DFT results

Task: estimate the r²SCAN result for RbNa2As (No. 225).
Answer: computed band gap 1.12 eV

Q: What does r2SCAN+rVV10 give for TlIBr (No. 119)?
A: The computed band gap is 0.00 eV.

Q: What does HSE06 give for SnBrF (Aem2)?
A: The computed band gap is 3.24 eV.

Q: What does HSE06 give for NaSbTe2 (No. 166)?
A: The computed band gap is 1.17 eV.
Measurements on NaSbTe2 (alloy, Fm-3m) find a band gap of 0.47 eV.